Simulation summary

tetragonal Sc3PdNi2 (110) (space group P4/mmm, tetragonal), d_slab = 9.0 Å by GGA-PBEsol -> E_surf 1.4 J/m2
trigonal CdMn2Br6 (space group P-31m, trigonal) by rVV10 -> magnetic moment 1.1 μ_B/atom
trigonal CaMg2AsSb (11-20) (space group P3m1, trigonal), d_slab = 9.0 Å by HSEsol -> theoretical minimum direct energy gap 1.694 eV
tetragonal Nb3Mo2 (space group I4/mmm, tetragonal), neutral Nb vacancy defect (14-fold site), molybdenum-rich, 25 atoms/cell by GGA-PBEsol -> energy of formation 4.0 eV
tetragonal Sr2AgSn5 (space group I4mm, tetragonal), neutral H interstitial, 32-atom cell, μi = μi(pure element) by HSE (remark: doubtful: it includes the strain energy of another functional's geometry) -> energy of formation 0.2 eV
orthorhombic AgCu7 (space group Cmmm, orthorhombic) by r2SCAN+D4 -> electronic density of states near the Fermi level (within about 0.4 eV) 0.278 states/eV per atom
orthorhombic Ba2YPd3Sb4 (space group C222, orthorhombic), Pt on the Pd site (4-fold site), substitution level 1/9 by MS-PBEl (remark: doubtful: it includes the strain energy of another functional's geometry) -> substitution energy 0.1 eV
Cr (space group Im-3m), Be substituting for Cr, 1 in 32 by r²SCAN (remark: doubtful: the cells may be in different spin or electronic states, so their differences needn't come from the stated change) -> average distance from the dopant site to its 8 nearest neighbors 2.461 Å
MgY2Ag, (110)-oriented film, thickness ~10 Å, Cu replacing the outermost Ag atoms by r²SCAN -> work function Φ 3.6 eV
rhombohedral Bi2S3 (bismuth trisulfide) (space group R-3c, rhombohedral) by HSE -> cell length a 7.227 Å, c-axis lattice parameter 18.53 Å, mass per unit volume 6.112 g/cm3, average nearest-neighbor distance 2.744 Å, smallest interatomic separation 2.744 Å [experiment: Bi2S3 (bismuthinite, Pnma): density = 6.78 g/cm³ (natural mineral)]
sillimanite (Al2SiO5), Au on the Al site (4-fold site), substitution level 1/8 by HSE -> theoretical widest gap in the density of states around EF 3.973 eV, theoretical HOMO-LUMO gap 1.683 eV [experiment: undoped Al2SiO5 (Pnma): band gap = 9.1 eV (single crystal, XPS valence edge plus core-level electron energy loss onset)]
tetragonal Ti5Mo3 (space group P4/mmm, tetragonal) by EAM (force field) -> polycrystalline shear modulus in the Voigt-Reuss-Hill approximation 68.53 GPa, Hill-averaged Young's modulus 178.9 GPa, single-crystal elastic constant C11 227.6 GPa, single-crystal elastic constant C12 124.0 GPa, single-crystal elastic constant C13 125.7 GPa, single-crystal elastic constant C33 182.0 GPa